Computed values

- fcc La (space group Fm-3m): PET-OMat-S (machine-learned potential) volume per atom 36.6 Å³ per atom; vs measured: volume 37.03 Å³/atom (diffraction)
- Ag<sub>7</sub>AuZn<sub>8</sub> (space group Pm-3m): PBE crystal density 9.485 g cm⁻³, mean nearest-neighbour (NN) spacing 2.753 Å, lattice constant a 6.368 Å, average distance from Ag to its 8 nearest neighbors 2.759 Å, average distance from Au to its 8 nearest neighbors 2.748 Å
- SnCdSeTe (space group R3m), In-on-Sn substitution (InSn), 1 in 7: rVV10 density of states within about 0.4 eV of the Fermi energy 0.220 states/eV per atom
- Al2CoCu (space group P4/mmm), (110) surface, 8.0 Å film: r2SCAN (remark: doubtful: it includes the strain energy of another functional's geometry) surface energy σ 1.79 J m-2
- rhombohedral Ca<sub>3</sub>SiO<sub>5</sub>: PBEsol lattice constant a 7.094 Å, length of lattice vector c 25.07 Å; vs measured: a = 7.057, c = 24.974 Å (R, single crystal, stabilised with Sr)
- WMoSi4 (space group P4/mmm), neutral Si vacancy (next to 1 Mo, 5 Si and 4 W), 24-atom cell: r2SCAN density of states within about 0.4 eV of the Fermi energy 0.328 states/eV per atom
- ordered Ta<sub>0.5</sub>Nb<sub>0.5</sub>N(10-10) surface (space group P-3m1), 10.0 Å film: PBEsol electron work function 4.29 eV
- TiO<sub>2</sub>(001) surface (space group Pnma), 13.6 Å film: PBE conduction band minimum below the vacuum level 4.11 eV; vs measured: TiO2 (phase not stated): electron affinity 4 eV
- SrAg<sub>2</sub>As<sub>2</sub> (space group P4/nmm): revPBE+D3(BJ) density of states within about 0.2 eV of the Fermi energy 0.280 states/eV per atom
- CoPdTe<sub>4</sub> (space group P2/m): r2SCAN density of states within about 0.4 eV of the Fermi energy 0.360 states/eV per atom
- CrSi2-type HfSn<sub>2</sub>(0001) surface, 7.6 Å film: PBEsol density of states within about 0.2 eV of the Fermi energy 0.829 states/eV per atom
- ordered Al<sub>0.5</sub>Ga<sub>0.5</sub>As(010) surface (space group Cm), 7.9 Å film: PET-MAD-S 1.6+D3(BJ) (machine-learned potential) surface energy σ 0.84 J m-2
- L12 LuGa<sub>3</sub>, neutral Lu on the Ga site (LuGa), 32-atom cell: r2SCAN density of states within about 0.4 eV of the Fermi energy 0.338 states/eV per atom
- SrSO<sub>3</sub> (space group P2<sub>1</sub>/m), neutral Li interstitial (Li<sub>i</sub>), 30-atom cell: PBE+D3(BJ) computed width of the largest electronic gap close to E<sub>F</sub> 4.265 eV, computed occupied-unoccupied gap 0.000 eV
- MgCu2-type ZrV<sub>2</sub>, neutral missing vanadium atom (Va<sub>V</sub>), 24-atom cell, Zr-rich: PET-OMAD-S (machine-learned potential) (remark: doubtful: the cell isn't fully relaxed) formation enthalpy 1.79 eV
- SnF<sub>2</sub>(001) surface (space group P4<sub>1</sub>2<sub>1</sub>2), 8.5 Å film: HSE06@PBE IP 6.59 eV